Calculated properties

Formula, Space group, Case, Theory, Remark, Result, experiment
BeCd2Hg2Te5, "P1, triclinic", -, DFT (LDA), doubtful: it includes the strain energy of another functional's geometry, mixing energy relative to BeCd4Te5 and BeHg4Te5 in the I-4 structure 1.485 meV/atom, -
RuIn3, "P4_2/mnm, tetragonal", -, PET-OMat-S (machine-learned potential), -, mean atomic volume 23.1 Å³ per atom, -
Rb3CdH5, "I4/mcm, tetragonal", +1.6% biaxial strain in the (001) plane, DFT-HSE06, -, calculated min. direct gap 4.240 eV, -
cubic manganese hexafluorozirconate, -, "+1% biaxial strain in the (001) plane, other dimensions held", DFT-PBEsol, without LO-TO splitting, ω_max(Γ) 613 cm⁻¹, -
MnRh2, "C2/m, monoclinic", on the lattice of MnPd2, PBEsol+DMFT, -, largest screened d-shell local moment in the paramagnetic phase 3.839 μ_B; largest instantaneous d-electron local moment 3.972 μ_B, -
YCuP, "P-6m2, hexagonal", -, SevenNet-0 (machine-learned potential), -, bulk modulus 78 GPa, -
Hf3Zn2In, "P4/mmm, tetragonal", -, DFT-r2SCAN, -, unit cell dimension a 3.043 angstrom; lattice parameter c 12.26 angstrom; theoretical density 11.43 g/cm³; avg. NN distance r_NN 2.892 angstrom, -
Cs2Na2TiTe4, "C222, orthorhombic", -, DFT-HSE06, doubtful: it includes the strain energy of another functional's geometry, ΔH_f -1.09 eV per atom, -
Ni2AlSi, Fm-3m, -, DFT-r2SCAN, -, lowest optical phonon frequency at Γ (imaginary shown as negative) 160.1 cm⁻¹, -
MgZn2SSe2, "I-4m2, tetragonal", "+3% biaxial strain in the (100) plane, other dimensions held", N12-SX, -, calculated VBM–CBM gap 2.82 eV, -
Mg6LaTi, "P4/mmm, tetragonal", -, PET-OMat-S (machine-learned potential), not the ground state, "elastic stiffness c44 40.34 GPa; Voigt-Reuss-Hill Poisson ratio ν_VRH 0.247; longitudinal sound velocity v_l (polycrystalline) 5.182 km/s; speed of sound (shear waves, polycrystal) 3.005 km/s; Debye temperature from elastic constants 346.0 K", -
Cs2NaLuF6, Fm-3m, -, DFT-PBEsol, -, maximum zone-centre vibrational frequency of the computational cell 475.5 cm⁻¹, -
Ge4S5Se3, "Pm, monoclinic", -, vdW-DF-C09, doubtful: the gap is so narrow that the bands may be crossed or inverted, calculated VBM–CBM gap 0.02 eV, -
Na2MnSnS4, "I-4, tetragonal", +2% biaxial strain in the (001) plane, DFT-HSE06, -, mean atomic volume 25.9 Å³ per atom, -
CaGa2SiN4, "I-42m, tetragonal", at 6 GPa, r2SCAN+D3(BJ), without LO-TO splitting, ω_max(Γ) 887 cm⁻¹, -
CsCuC2, P4/mmm, -, DFT-PBEsol, -, ΔH_f 0.36 eV per atom, -
KLaSTe, R3m, -, DFT-r2SCAN, -, mean atomic volume 33.9 Å³ per atom, -
BeZn3S4, "R3m, rhombohedral", "+2.4% uniaxial strain along [1-100], other dimensions held", DFT-PBEsol, -, strain energy per atom 4.311 meV/atom; uniaxial stress (tension positive) 3.151 GPa, -
CsMgN3O6, "R3, rhombohedral", -, DFT-r2SCAN, without LO-TO splitting, ω_max(Γ) 1422 cm⁻¹, -
Hf3ZrCN3, "Pmmm, orthorhombic", -, DFT-HSE06, -, bulk modulus 273 GPa, -
ZrPtSSe3, "P3m1, trigonal", "+2.25% biaxial strain in the (0001) plane, other dimensions held", DFT (LDA), doubtful: the gap is so narrow that the bands may be crossed or inverted, calculated VBM–CBM gap 0.14 eV, -
W3Ru, "Pm-3m, cubic", -, AM05, -, ΔH_f 0.27 eV per atom, -
Zr2CN, I41/amd, -, PET-OMat-S (machine-learned potential), -, mean atomic volume 12.6 Å³ per atom, -
wurtzite zinc sulphide, "P6_3mc, hexagonal", -, MS-PBEl, -, mean atomic volume 20.0 Å³ per atom, volume = 19.81 Å³/atom (diffraction)